tetragonal tungsten(VI) oxide [P4/nmm, no. 129] by DFT (r2SCAN) -> volume per atom 13.9 A^3/atom [expt.: volume 13.83 Å³/atom (diffraction)]
Be12Pt [I4/mmm, no. 139], +1.5% uniaxial strain along [001] by CHGNet 0.3.0 (machine-learned potential) -> volume per atom 8.5 A^3/atom